First-principles data

| Formula | Symmetry | System | Functional | Volume per atom [Å3/atom] | observed |
|---|---|---|---|---|---|
| TiGeSiO6 | P2 | -1% uniaxial strain along [010] | r²SCAN | 17 | - |
| In | Fm-3m | - | GGA-PBEsol | 26 | In (I4/mmm): volume 26.14 Å³/atom (diffraction) |
| CrTiNbN3 (chromium titanium niobium nitride) | P3m1 | - | PET-OMat-S (machine-learned potential) | 10 | - |
| InBNSb | P3m1 | - | GGA-PBE | 18 | - |